{"compound": "PuNi3-type YNi3", "method": "r2SCAN meta-GGA", "volume [Å³/atom]": 14.1, "measured": "volume = 14.57 Å³/atom (diffraction)"}
{"compound": "orthorhombic PaAl4", "space_group": "Imma, #74", "system": "hydrogen in an interstitial position", "method": "BEEF-vdW", "binding energy of one added H atom [eV]": -0.07, "volume that one added H atom takes up [Å³]": 1.7, "change of the cell's net moment with one H atom added [μB]": 0.00}
{"compound": "tetragonal ScPdAu2", "space_group": "P4/mmm, #123", "method": "DFT (PBEsol)", "formation energy [eV/atom]": -0.66}
{"compound": "Ta2Ir3B5", "space_group": "Imm2", "method": "r2SCAN meta-GGA", "density [g/cm³]": 15.04, "energy above competing phases [meV/atom]": 55, "cohesive energy [eV/atom]": 7.36, "states at Fermi level [per eV per atom]": 0.25}
{"compound": "PbGeO3", "space_group": "R-3", "method": "vdW-DF3-opt2", "density [g/cm³]": 7.07, "energy above competing phases [meV/atom]": -7, "measured": "PbGeO3 (phase not stated): density = 6.54 g/cm³ (single crystal)"}
{"compound": "H3CO-Si-Si(O)-Cl dimer structure", "method": "DFT (PBE)", "strain and crowding energy [eV per dimer]": 1.05}
{"compound": "Ni3Sb2Se2", "space_group": "C2/m", "method": "r2SCAN meta-GGA", "net magnetic moment [μB/atom]": 0.00}
{"compound": "delafossite copper gallium oxide", "method": "r2SCAN+rVV10", "formation energy [eV/atom]": -1.55}
{"compound": "orthorhombic KGaI2", "space_group": "Cmcm, #63", "method": "r2SCAN+rVV10", "net magnetic moment [μB/atom]": 0.00}
{"compound": "Pb6HBr13", "space_group": "C2/m", "method": "r2SCAN+rVV10", "formation energy [eV/atom]": -0.96}
{"compound": "hexagonal BaYGa4", "space_group": "P6/mmm, #191", "method": "DFT (PBE)", "volume [Å³/atom]": 24.9}
{"compound": "cubic Hg (mercury)", "space_group": "Fm-3m, #225", "method": "r2SCAN+rVV10", "volume [Å³/atom]": 24.7, "measured": "Hg (P21/c): volume = 45.13 Å³/atom (diffraction)"}
{"compound": "hexagonal Ni2In", "space_group": "P63/mmc", "system": "compare: mixture", "method": "RPBE against the same mixture", "energy in RPBE above the mixture of its competing phases [meV per atom]": 112}
{"compound": "cubic LiMgPtSb", "space_group": "F-43m, #216", "method": "r2SCAN+rVV10", "volume [Å³/atom]": 16.8}
{"compound": "SmPd2Au3", "space_group": "R3m", "method": "DFT-LDA", "density [g/cm³]": 14.82, "states at Fermi level [per eV per atom]": 0.23}
{"compound": "trigonal Mg2HfTa6O11", "space_group": "P-3m1, #164", "method": "HSE06 with spin-orbit coupling", "calculated band gap [eV]": 0.34}
{"compound": "(CH3)2CHBCl2 at a temperature of 100 °C", "method": "PySCF (B3LYP, small basis)", "saddle energy on oxide [eV]": 0.39, "reaction energy on oxide [eV]": -0.46, "log10 of the selectivity for oxide": -4.28}
{"compound": "(10-12)-oriented hexagonal SrPt2 surface", "space_group": "P6/mmm, #191", "method": "DFT (PBE)", "surface energy [J/m2]": 1.14}
{"compound": "(20-1)-oriented monoclinic Hg2BeF6 surface", "space_group": "C2/c, #15", "method": "r2SCAN+rVV10", "semilocal ionisation energy [eV]": 8.76, "semilocal electron affinity [eV]": 6.54}
{"compound": "hexagonal YPtP", "space_group": "P-6m2, #187", "method": "r2SCAN meta-GGA", "density [g/cm³]": 9.16, "energy above competing phases [meV/atom]": -70, "cohesive energy [eV/atom]": 5.91, "states at Fermi level [per eV per atom]": 0.36}
{"compound": "trigonal LiAlS2 (lithium aluminum disulfide)", "space_group": "P3m1, #156", "method": "r2SCAN+rVV10", "net magnetic moment [μB/atom]": 0.00}
{"compound": "monoclinic TlScF4", "space_group": "C2/c, #15", "method": "r2SCAN meta-GGA", "electronic permittivity by r2SCAN": 2.90}
{"compound": "orthorhombic MgGe14MoO32", "space_group": "Cmmm, #65", "method": "r2SCAN+rVV10", "net magnetic moment [μB/atom]": 0.00}
{"compound": "tetragonal SmCo2Ge2", "space_group": "I4/mmm, #139", "method": "r2SCAN meta-GGA", "volume [Å³/atom]": 16.3}
{"compound": "orthorhombic Ca2PrMg4Ge4", "space_group": "Immm, #71", "method": "r2SCAN meta-GGA", "remark": "4f levels left out", "calculated band gap [eV]": 0.00}
{"compound": "hexagonal LiMg3", "space_group": "P63/mmc, #194", "method": "r2SCAN meta-GGA", "density [g/cm³]": 1.54, "energy above competing phases [meV/atom]": 15, "cohesive energy [eV/atom]": 1.71, "states at Fermi level [per eV per atom]": 0.34}
{"compound": "(0001)-oriented trigonal Rh2In2Sn surface", "space_group": "P3m1, #156", "method": "RPBE", "adsorption energy of C by RPBE [eV]": 3.82, "adsorption energy of CH3 by RPBE [eV]": 1.04, "adsorption energy of C less that of CH3 by RPBE [eV]": 2.78}
{"compound": "monoclinic YTaON2", "space_group": "Cc, #9", "method": "HSE06 hybrid DFT", "volume [Å³/atom]": 12.6}
{"compound": "tetragonal CsNdTi2O6", "space_group": "P4/mmm, #123", "method": "DFT (PBEsol)", "remark": "4f moments left out", "net magnetic moment [μB/atom]": 0.00}
{"compound": "CsRbNa4O3", "space_group": "I4mm", "method": "r2SCAN meta-GGA", "volume [Å³/atom]": 17.6}
{"compound": "ZrO2: monoclinic ZrO2 with 1 C, 1 N and 1 H added, and 1 O removed, structure c9f09f", "method": "Our DFT code (PBEsol)", "energy from the start [eV]": 0.25}
{"compound": "Tl recoil in GaSb under +2.5% strain", "method": "PBEsol Born-Oppenheimer dynamics with relativistic knock-on kinematics", "least electron energy that displaces [keV]": 380}